Simulation summary

Crystal, Space group, System, measured, Method, Remark, Result
Pt5CdAs, P4/mmm, -, -, DFT (PBE), -, N(E) within ~0.2 eV of EF 0.444 states/eV per atom
Pd2In3, P-3m1, -, -, r2SCAN meta-GGA, -, N(E) within ~0.2 eV of EF 0.282 states/eV per atom
PdSi2, #140, -, -, WC, -, N(E) within ~0.2 eV of EF 0.365 states/eV per atom
fcc lead, -, external pressure of 2 GPa, Pb (Fm-3m) at ambient pressure: plasma energy = 7.36 eV (from a Drude fit to permittivity), DFT (PBEsol), -, N(E) within ~0.2 eV of EF 0.478 states/eV per atom; average Fermi velocity 14.68 10⁵ m/s; orientationally averaged unscreened plasma frequency 9.797 eV; (ρλ)_avg over directions 7.708 10⁻¹⁶ Ω m²
ferrous chloride (FeCl2), #225, -, -, DFT (PBE), "not the ground state; doubtful: the average over energy may be far from the value at the Fermi level itself, and can even change the other way", N(E) within ~0.2 eV of EF 1.767 states/eV per atom
fcc lanthanum, #225, -, -, r2SCAN+D3(BJ), -, N(E) within ~0.2 eV of EF 1.740 states/eV per atom; average Fermi velocity 4.465 10⁵ m/s; orientationally averaged unscreened plasma frequency 5.727 eV; (ρλ)_avg over directions 7.659 10⁻¹⁶ Ω m²
orthorhombic palladium monosilicide, -, -, -, RPBE, -, N(E) within ~0.2 eV of EF 0.288 states/eV per atom
Be5Sc, #191, -, -, DFT (PBE), -, N(E) within ~0.2 eV of EF 0.258 states/eV per atom
PbSiCSn, R3m, on the lattice of GeSiCSn, -, r2SCAN meta-GGA, -, N(E) within ~0.2 eV of EF 0.300 states/eV per atom; average Fermi velocity 9.667 10⁵ m/s
Ge3Sb5, #99, -, -, DFT (PBE), doubtful, N(E) within ~0.2 eV of EF 0.306 states/eV per atom
NaCl-type mercury sulfide, -, external pressure of 6 GPa, -, r2SCAN meta-GGA, -, N(E) within ~0.2 eV of EF 0.414 states/eV per atom; average Fermi velocity 5.619 10⁵ m/s
BaCaAu2Si2, #25, uniaxial strain ∥ [001]: -3%, -, DFT (PBEsol), -, "N(E) within ~0.2 eV of EF 0.572 states/eV per atom; σ (uniaxial, tension positive) -2.701 GPa"